Computed values

[DFT (r2SCAN)] intermetallic MnCo₃ (P4/mmm): highest magnetic moment on any atom = 3.36 μ_B, saturation magnetization = 2.29 T, abs(P(EF)) = 34 %, energy by which FM order is favored over the best competing order = 205 meV per magnetic atom; vs experimental value: Co0.75Mn0.25 (alloy, Fm-3m): ordered moment 0.6 μB (for Co, average moment), saturation moment per atom 0.5 μB (magnetisation)
[r²SCAN, Reuss's bound at 300 K] Ba1 O9 Si3 Zr1 (P6̄c2): r2SCAN-calculated K_Reuss at 300 K = 106.2 GPa
[DFT (r2SCAN)] gallium aluminum oxide (Ga₃Al₃O₈) (P1̄), (102̄)-oriented surface: γ_surf = 1.07 J/m^2
[DFT (r2SCAN)] TlBaLaSi3O9 (P-1), (010) surface: E_vac − E_VBM = 5.53 eV
[AMSET without the carriers' screening of phonons (r²SCAN's bands fitted to HSE06's, with spin-orbit coupling)] copper platinum oxide (Cu₄Pt₃O₈) (R3̄m), temperature: 600, bands: hse06, carriers: holes, doping: 19: thermoelectric power from AMSET for 10¹⁹ holes/cm³ at 600 K = 526 μV/K, p-type PF_max (AMSET, 600 K) = 5.9 μW/(cm K²), maximum p-type power factor along the best axis at 600 K from AMSET = 7.0 μW/(cm K²), thermoelectric power factor (PF) anisotropy ratio, best/worst axis, with hole doping optimized for the best axis (AMSET, T = 600 K) = 1.9, figure of merit zT at 600 K and optimal hole doping, using an assumed value of κl = 0.28
[DFT (r2SCAN)] sodium magnesium nitride (Na₃MgN) (P4/nmm): crystallographic density Dx = 1.59 g/cm³, ΔE vs. competing phases = 133 meV atom⁻¹, cohesive energy Ec = 2.13 eV/atom, N(EF) = 0.21 per eV per atom
[DFT (r2SCAN)] Sc2Hf4C7 (I4/mmm): heat of formation = -0.85 eV/atom
[DFT (r2SCAN)] cobalt gallium oxide (CoGa₂O₄) (Fd3̄m): bulk modulus = 198 GPa
[DFT (r2SCAN)] BeCl2 (I-43m), (111) surface: γ_surf = 0.18 J/m^2
[hybrid DFT (HSE06)] Ge3AsP (C2/m): net magnetic moment μ = 0.00 Bohr magnetons per atom
[r²SCAN+rVV10] intermetallic TaFeRuIn (F4̄3m): bulk modulus = 170 GPa
[hybrid DFT (HSE06)] Al2WN4 (I-42d): calculated bandgap energy = 3.37 eV